At the r2SCAN0 level, Re_Si in low quartz (SiO2) (1 in 9) (remark: doubtful: differences from other cells or methods may come from unequal k-meshes, smearings or other settings) shows a highest spin magnetic moment among all atomic sites of 0.877 Bohr magnetons.

At the HISS level, Co3Pd (10-10) [No. 194] (8.9 Å film) (remark: doubtful: the result may owe much to the strain of another method's geometry) shows a highest spin magnetic moment among all atomic sites of 2.279 Bohr magnetons.

According to AM05, the (010) surface of Cs2K2OsO4 [C2/m] (9.6 Å film) has a highest spin magnetic moment among all atomic sites of 1.271 Bohr magnetons.

According to vdW-DF-C09, the (001) surface of ZnVO3 [P-1] (19.9 Å film) has a highest spin magnetic moment among all atomic sites of 0.980 Bohr magnetons.

At the DFT (PBEsol) level, BaLa2MnS5 [I4/mcm] (remark: not the ground state) shows a highest spin magnetic moment among all atomic sites of 3.804 Bohr magnetons. Experiment gives BaLa2MnS5 (I4/mcm) an ordered moment of 4.21 μB (for Mn, at 7 K, by neutron diffraction, on a powder).

At the HSE06 hybrid DFT level, a neutral Y-on-Ru antisite in KYRuH6 [F-43m] (72-atom cell) (remark: doubtful: two programs disagree under PBEsol) shows a highest spin magnetic moment among all atomic sites of 0.141 Bohr magnetons.

According to r2SCAN meta-GGA, neutral H_i in Fr2CdSe2 [No. 72] (30-atom cell) (remark: doubtful) has a highest spin magnetic moment among all atomic sites of 0.731 Bohr magnetons.

According to BEEF-vdW, Ca4CuAg3Co2O4S4 [C222] (remark: doubtful) has a highest spin magnetic moment among all atomic sites of 1.575 Bohr magnetons.

According to r2SCAN meta-GGA, FrMnBr3 [No. 194] (remark: not the ground state) has a highest spin magnetic moment among all atomic sites of 4.602 Bohr magnetons.

At the HSE06 hybrid DFT level, Cu2BiO4 [No. 15] shows a highest spin magnetic moment among all atomic sites of 0.647 Bohr magnetons.

At the DFT (PBEsol) level, Ba2NiN2 [No. 139] shows a highest spin magnetic moment among all atomic sites of 0.940 Bohr magnetons.

At the r2SCAN0 level, neutral Mn_Se in MnNiSe2O8 [No. 164] (36-atom cell) (remark: not the ground state; doubtful) shows a highest spin magnetic moment among all atomic sites of 4.652 Bohr magnetons.

According to HSE06 hybrid DFT, a sheet of CaMnCl4 [P2/m] (1 layer) has a highest spin magnetic moment among all atomic sites of 4.583 Bohr magnetons.

According to r2SCAN+rVV10, InMnVF6 [P312] has a highest spin magnetic moment among all atomic sites of 4.411 Bohr magnetons.

According to r2SCAN+D4, a nanosheet of CuB2C8N8 has a highest spin magnetic moment among all atomic sites of 0.755 Bohr magnetons.

At the DFT (PBEsol) level, NiMn2O4 [No. 74] shows a highest spin magnetic moment among all atomic sites of 3.811 Bohr magnetons.

At the r2SCAN+D3(BJ) level, a nanosheet of VPt2S3Se3 [No. 8] (2 layers) shows a highest spin magnetic moment among all atomic sites of 1.327 Bohr magnetons.

According to HSE06 hybrid DFT, CoIrAl2O8 [No. 71] (remark: doubtful) has a highest spin magnetic moment among all atomic sites of 0.929 Bohr magnetons.

According to r2SCAN meta-GGA, IrF4 (0 1 0) [No. 43] (9.5 Å film) has a highest spin magnetic moment among all atomic sites of 1.421 Bohr magnetons.

According to r2SCAN+rVV10, MnHfF6 [No. 225] has a highest spin magnetic moment among all atomic sites of 4.449 Bohr magnetons.

According to r2SCAN meta-GGA, CsTiTe2 [C2/c] has a highest spin magnetic moment among all atomic sites of 0.969 Bohr magnetons.

At the r2SCAN meta-GGA level, C_N (next to 2 Ge and 1 Hf) in HfGeN2O [No. 8] (1 in 14) (remark: doubtful: two programs disagree under PBEsol) shows a highest spin magnetic moment among all atomic sites of 0.552 Bohr magnetons.

At the DFT (PBEsol) level, K2AgNiBr6 (10-10) [No. 148] (6.3 Å film) shows a highest spin magnetic moment among all atomic sites of 1.451 Bohr magnetons.

According to r2SCAN meta-GGA, neutral F_i in K3NaP2O6F2 [No. 164] (42-atom cell) has a highest spin magnetic moment among all atomic sites of 0.102 Bohr magnetons.